A 2D sheet of Zn2PI (lattice parameters set to Zn2PBr values) was studied in PBEsol+D3(BJ) (remark: doubtful), where its ionization potential (IP) equals 3.52 eV.
orthorhombic NiTiSi (space group Pnma) was studied in DFT (PBEsol), where its mass density equals 5.822 g/cm^3, its mean nearest-neighbour (NN) spacing equals 2.375 Å, its length of lattice vector a equals 6.093 Å, its b lattice parameter equals 3.626 Å, its c-axis lattice parameter equals 6.952 Å and its average distance from the Ni site to its 4 nearest neighbors equals 2.307 Å. Experimentally, NiTiSi (Pnma) has a = 6.139 Å (powder, Guinier X-ray diffraction, on the paper's own axes).